DFT results

HSE06@PBE predicts that an alpha-quartz SiO₂(0001) slab (#154) (film thickness 11.0 Å) has a valence band maximum below the vacuum level of 9.76 eV. In experiments on SiO2 (amorphous), the ionisation energy is 9.4 eV.
HSEsol predicts that an orthorhombic SiGe(100) slab (#51) (3.9 Å layer with hydrogen surface passivation) has a valence band maximum below the vacuum level of 5.47 eV.
r2SCAN+D3(BJ) predicts that an isolated sheet of 3R-WS₂ (#160) (1L nanosheet) has a valence band maximum below the vacuum level of 5.93 eV. Measurements on WS2 (R3m) find an ionisation energy of 5.74 eV (film, 1 layer).
PBE0@PBE predicts that a neutral Se-on-Te antisite in a sheet of InGaSeTe (36-atom cell) (remark: doubtful) has a valence band maximum below the vacuum level of 5.74 eV.
LDA predicts that the (11-20) surface of Ga2AlN3 (P3m1) (6.3 Å film) has a valence band maximum below the vacuum level of 6.10 eV.
RPBE gives a scheelite-type HfSiO₄(001) slab (#88) (film thickness 7.9 Å) a valence band maximum below the vacuum level of 7.19 eV.
LDA predicts that the (0001) surface of GaInO3 (R-3) (18.8 Å film) has a valence band maximum below the vacuum level of 6.58 eV.
PBE+D3(BJ) predicts that a cubic BAs(110) slab (film thickness 10.2 Å) has a valence band maximum below the vacuum level of 5.02 eV.
PBEsol predicts that the (010) surface of AgTlTe (Pnma) (9.7 Å film) has a valence band maximum below the vacuum level of 4.46 eV.
r2SCAN+rVV10 gives an isolated sheet of monoclinic ZrSnS₄ (#10) (5 monolayers) a valence band maximum below the vacuum level of 6.83 eV.
rSCAN gives an orthorhombic RuSeTe(100) slab (#31) (film thickness 9.9 Å) a valence band maximum below the vacuum level of 5.11 eV.
MS2 gives a trigonal SrMg₂FeH₈(101̄0) slab (#164) (film thickness 11.7 Å) (remark: doubtful) a valence band maximum below the vacuum level of 4.45 eV.
LDA gives a θ-Al₂O₃(001) slab (film thickness 21.7 Å) a valence band maximum below the vacuum level of 6.89 eV.
LDA predicts that the (11-20) surface of GaAlAsBi (R3m) (8.6 Å film) has a valence band maximum below the vacuum level of 4.80 eV.
PBEsol predicts that a β-ThCl₄(110) slab (film thickness 11.9 Å) has a valence band maximum below the vacuum level of 8.15 eV.
HSEsol predicts that the (100) surface of TiGeO4 (Pmn21) (7.3 Å film) has a valence band maximum below the vacuum level of 7.31 eV.